crystal	symmetry	case	method	remark	volume [Å³ per atom]	experiment
Ag5CuSn6	P-3m1, no. 164	-1% isotropic strain within the (0001) plane	LDA	-	20.7	-
Cd4S3Te	P3m1, no. 156	-	Stillinger-Weber (force field)	-	26.9	-
HfTa5C6	C2/m, no. 12	-	SevenNet-0 (machine-learned potential)	-	11.4	-
Cd2SbNbAs4	Pmm2, no. 25	-	optB86b-vdW	-	28.5	-
spinel CdIn2O4	-	-	SevenNet-0+D3(BJ) (machine-learned potential)	-	14.2	volume = 13.75 Å³/atom (diffraction)
Mo3Si5C8	P3m1	+1% biaxial strain in the (10-10) plane	PET-OMAD-S (machine-learned potential)	-	11.3	-
Ga2AlSb2As	P3m1, no. 156	-	PET-OMat-S (machine-learned potential)	-	27.8	-
1T-HfSe2	P-3m1, no. 164	-2% isotropic strain within the (0001) plane	r2SCAN+rVV10	-	24.4	-
In4Al2N4AsP	Cm	+2% uniaxial strain along [010]	r²SCAN	-	17.3	-
Al4SbAs3	Pmm2	-	GFN1-xTB (tight binding)	-	22.5	-
CuBiO2	P3m1, no. 156	-	PBE+D3	-	17.0	-
WZrS4	P-6m2, no. 187	-1.5% isotropic strain within the (0001) plane	GFN1-xTB (tight binding)	doubtful: it relaxed to a cell whose proportions differ from the given one's by over 8%	18.6	-
Li2ScVRh4	R-3m, no. 166	-	GGA-PBE	-	14.0	-
Hf3Nb4	Fmm2, no. 42	ε_[010] = -1%, uniaxial	GGA-PBE	-	19.7	-
CoNiSi4	C2/m, no. 12	+1% isotropic strain within the (001) plane	SevenNet-l3i5 (machine-learned potential)	-	13.0	-
Ti2HfMoSi4	Pmm2, no. 25	-	vdW-DF-cx	-	15.5	-
wurtzite MgTe	P63mc	at 3 GPa	GGA-PBE	-	32.0	MgTe (P63mc) at ambient pressure: volume = 32.42 Å³/atom (diffraction)
GaHg	P2_13, no. 198	ε_[001] = +1%, uniaxial	PET-OMAD-S (machine-learned potential)	-	21.1	-
GaSb	-	-	r²SCAN	-	28.9	-
ferrite (Fe)	-	-	GGA-PBE	-	11.3	volume = 11.64 Å³/atom (10 K, diffraction)
hexagonal BN	-	ε_[1-100] = +0.8%, uniaxial	rev-vdW-DF2	-	9.0	unstrained BN (P63/mmc): volume = 9.04 Å³/atom (diffraction)
TaNb3Co8	R3m, no. 160	-	GGA-PBEsol	-	12.2	-
orthorhombic V2O5	Pmmn, no. 59	+3% isotropic strain within the (100) plane	r²SCAN	-	13.1	unstrained V2O5 (Pmmn): volume = 12.80 Å³/atom (292 K, diffraction)
Co2InSb	P21	-	PET-MAD-S 1.6 (machine-learned potential)	-	15.3	-